Calculated properties

At the PET-OMAD-S (machine-learned potential) level, ordered Mg1.5Zn0.5Au in P4/mmm, No. 123 shows an elastic modulus C44 of 54.05 GPa and a ν_VRH of 0.320.

According to DFT-PBEsol, zinc orthostannate in Pbam, No. 55 has a volume of 11.5 A^3/atom.

According to SevenNet-0+D3(BJ) (machine-learned potential), IrSnS in P21/c has a minimum optical phonon frequency ω_min at the Γ point (imaginary modes negative) of 48.21 1/cm.

At the DFT-HSE06 level, magnesium metaphosphate in P-31m, No. 162 shows a volume of 8.6 A^3/atom.

At the evGW0@r²SCAN level, tetragonal silicon disulfide (-1.6% equibiaxial strain in (001)) shows a theoretical VBM–CBM gap of 4.68 eV.

According to HSE06+D3(BJ), As1 Bi1 Se1 in C2/m, No. 12 (at a pressure of 0.5 GPa) has a volume of 25.7 A^3/atom.

At the MACE-MPA-0 (machine-learned potential) level, Al1 As1 Bi3 Ga3 in Pm, No. 6 shows a bulk modulus B of 45 GPa.

According to rev-vdW-DF2, 2H-WSe2 in P63/mmc (at 3 GPa) has a volume of 19.5 A^3/atom. Experimentally, WSe2 (P63/mmc) at ambient pressure has a volume of 20.26 Å³/atom (diffraction).

According to PET-MAD-S 1.6 (machine-learned potential), ordered In0.25Ga0.5Al0.25 in R-3m, No. 166 has a ΔHf of 0.13 eV atom⁻¹.

At the DFT-PBEsol level, BaMgIn3 in I-4m2 (+1% biaxial strain in the (001) plane) shows a volume of 28.9 A^3/atom.

At the rVV10 level, Al5 Cu1 Zr1 in P4/mmm, No. 123 shows a ΔHf of -0.27 eV atom⁻¹.

According to DFT-r2SCAN, H1 Mg1 P1 Ra1 in P3m1, No. 156 has a me* of 0.38 m0.

At the DFT-r2SCAN level, NaO3 in P21 (-0.5% uniaxial strain along [001]) (remark: doubtful: the differences between the cells may be largely numerical noise or rounding; without LO-TO splitting) shows a highest optical phonon frequency at Γ of 1083 1/cm.

According to DFT-HSE06, iron dioxide in P42nm, No. 102 (+1.6% uniaxial deformation along [100], cell otherwise fixed) has a largest on-site spin moment of 1.897 μB.

At the DFT-HSE06 level, α-bismuth oxide in P21/c, No. 14 (+0.8% equibiaxial strain in (001)) shows a theoretical smallest direct gap of 3.614 eV. When unstrained Bi2O3 (β, tetragonal, P-421c) is measured, the band gap is 2.58 eV.

At the DFT-PBEsol level, O5 Pd2 Y2 in P42/m, No. 84 shows a ⟨ε∞⟩ of 7.425 and a n_avg (long-wavelength limit, mean over directions) of 2.725.

According to optPBE-vdW, hexagonal vanadium disilicide has a volume of 13.0 A^3/atom. When it is measured, the volume is 12.82 Å³/atom (diffraction).

According to rev-vdW-DF2, LaPtTe in P-6m2 (remark: without LO-TO splitting) has a highest optical phonon frequency at Γ of 173 1/cm.

According to DFT-PBEsol, B20 PtAl (biaxially strained by +1.6% in the (111) plane, cell otherwise fixed) has an average DOS within approximately ±0.2 eV of the Fermi level of 0.216 states/eV per atom, a strain energy per atom of 10.10 meV per atom and an average in-plane stress (tensile positive) of 6.666 GPa.

At the WC level, Co1 Ru1 Sc2 in Fm-3m, No. 225 (remark: doubtful: the average over energy may be far from the value at the Fermi level itself, and can even change the other way) shows an average DOS within approximately ±0.2 eV of the Fermi level of 0.612 states/eV per atom.

At the DFT-PBEsol level, Co4 Ga1 Y1 in F-43m, No. 216 (uniaxial strain ε = -1% along [001]) shows a net magnetic moment μ of 0.67 μB per atom. Measurements on unstrained Co4 Ga1 Y1 (alloy, P6/mmm) find a saturation moment per atom of 0.7167 μB (4 K, magnetisation to 9 T).

According to N12, In2 Ir1 in Fm-3m, No. 225 has a bulk modulus B of 115 GPa.

According to DFT-PBEsol, Al3 Ge2 Sc3 Zn1 in P-62m, No. 189 has a minimum optical phonon frequency ω_min at the Γ point (imaginary modes negative) of 127.0 1/cm, an ab-plane electron-phonon resistivity at 300 K of 40.17 uOhm cm, a c-axis ρe-ph at 300 K of 48.59 uOhm cm, a dimensionless electron–phonon coupling λel-ph of 0.404 and an electron mean free path at 300 K of 4.630 nm.

According to DFT-PBEsol, Ag3 Al5 in Pmm2, No. 25 (remark: without LO-TO splitting) has a highest optical phonon frequency at Γ of 325 1/cm.